P2SSe2 (Immm); MACE-MPA-0 (machine-learned potential); cell volume per atom: 21.1 A^3/atom
Ga4PAs2Sb (Pmm2); GFN1-xTB (tight binding); cell volume per atom: 24.7 A^3/atom
AlBN2 (R3m); SevenNet-0 (machine-learned potential); cell volume per atom: 8.3 A^3/atom
IrCoTa2Zr2Si4 (C222); MACE-MPA-0 (machine-learned potential); cell volume per atom: 16.3 A^3/atom
Nb4Al (C2/m); r²SCAN; cell volume per atom: 17.6 A^3/atom
TiNb3CN2 (Imm2); HSE06; cell volume per atom: 11.7 A^3/atom
GeSi8C (R3m); BEEF-vdW; cell volume per atom: 18.7 A^3/atom
BaTiN2 (I-42d); r²SCAN+D3(BJ)-ATM; cell volume per atom: 16.9 A^3/atom
V2NSb (P63/mmc); PBEsol; cell volume per atom: 13.0 A^3/atom
AgRu (Pmma); r²SCAN; cell volume per atom: 15.6 A^3/atom
PtHfSi (F-43m); SCAN; cell volume per atom: 18.1 A^3/atom [expt.: PtHfSi (Pnma): volume = 15.91 Å³/atom (diffraction)]
Al2Li2SeS3 (C2); PBEsol; cell volume per atom: 20.3 A^3/atom
Li5HF4 (R-3m), under biaxial strain of +3% in the (0001) plane; r²SCAN+rVV10; cell volume per atom: 8.3 A^3/atom
In2AlCo4Ge (Pmmm), under biaxial strain of +3% in the (001) plane; r²SCAN; cell volume per atom: 13.9 A^3/atom
SnGeSi4 (Imm2); PET-OMat-S (machine-learned potential); cell volume per atom: 23.2 A^3/atom
K3P (P63/mmc); LDA; cell volume per atom: 31.5 A^3/atom
BP (P-6m2), uniaxial [1-100] strain of -2%; GFN1-xTB (tight binding); cell volume per atom: 15.7 A^3/atom [expt.: unstrained BP (F-43m): volume = 11.68 Å³/atom (diffraction)]
ZnMg3O4 (Imm2), at p = 8 GPa; BEEF-vdW; cell volume per atom: 10.9 A^3/atom
Ga2Ru2LaB (P4/mmm); vdW-DF3-opt1; cell volume per atom: 16.3 A^3/atom
Se (C2/m); HSE06+D3(BJ); cell volume per atom: 26.8 A^3/atom [expt.: Se (P21/c): volume = 30.28 Å³/atom (diffraction)]
hexagonal-diamond Ge, uniaxial [1-100] strain of -1.5%; PBEsol; cell volume per atom: 22.6 A^3/atom [expt.: unstrained Ge (Fd-3m): volume = 22.63 Å³/atom (298 K, diffraction)]
Ga4PNSb2 (Pmm2); PBEsol; cell volume per atom: 21.3 A^3/atom
GaAl2BSb4 (Pmm2); BEEF-vdW; cell volume per atom: 27.3 A^3/atom
rock-salt CdS (Fm-3m), +1% biaxial strain in the (110) plane; r²SCAN; cell volume per atom: 20.5 A^3/atom [expt.: unstrained CdS (F-43m): volume = 24.81 Å³/atom (diffraction)]